Within MACE-MPA-0 (machine-learned potential), hexagonal AsPtY (space group #187) (remark: without LO-TO splitting) is found to have a highest-frequency Γ mode without LO–TO splitting of 199 1/cm.
Ga3Al2AsSb4 (space group Imm2) (-1.5% uniaxial strain along [010]) was studied in PBEsol (remark: without LO-TO splitting), where its highest-frequency Γ mode without LO–TO splitting equals 343 1/cm.
Within PBEsol+D3(BJ)-ATM, tetragonal Al2As3In2N (space group #115) (remark: without LO-TO splitting) is found to have a highest-frequency Γ mode without LO–TO splitting of 427 1/cm.
2H-AsIn was studied in vdW-DF3-opt2 (remark: without LO-TO splitting), where its highest-frequency Γ mode without LO–TO splitting equals 206 1/cm. In experiments on AsIn (P63mc), the highest zone-centre phonon is 217.2 cm⁻¹ (nanostructure, 78 K, Raman scattering).
KNa2As (space group Fm-3m) was studied in PBEsol+D3(BJ) (remark: without LO-TO splitting), where its highest-frequency Γ mode without LO–TO splitting equals 186 1/cm.
Within r2SCAN, tetragonal Au2CaO4 (space group #88) (remark: without LO-TO splitting) is found to have a highest-frequency Γ mode without LO–TO splitting of 625 1/cm.
Within rVV10, tetragonal ordered Sn0.5Ge0.5O (space group #129) (+1% strain applied along the [100] axis) (remark: without LO-TO splitting) is found to have a highest-frequency Γ mode without LO–TO splitting of 505 1/cm.
Mg2V2O7 (space group P-1) (-0.8% uniaxial strain along [100]) was studied in PBEsol (remark: without LO-TO splitting), where its highest-frequency Γ mode without LO–TO splitting equals 1024 1/cm.
Within PET-OMat-S (machine-learned potential), tetragonal BC2Zn2 (space group #139) (remark: without LO-TO splitting) is found to have a highest-frequency Γ mode without LO–TO splitting of 1475 1/cm.
hexagonal Ag4PdSr (space group #187) (in the SrPdCu4 lattice) was studied in PET-OMat-S (machine-learned potential) (remark: without LO-TO splitting), where its highest-frequency Γ mode without LO–TO splitting equals 331 1/cm.
Within MACE-MPA-0 (machine-learned potential), tetragonal GaMgTaZn (space group #119) (in the TaZnGaAl lattice) (remark: without LO-TO splitting) is found to have a highest-frequency Γ mode without LO–TO splitting of 385 1/cm.
Within r2SCAN, CdZn3Se4 (space group Pm) (remark: without LO-TO splitting) is found to have a highest-frequency Γ mode without LO–TO splitting of 224 1/cm.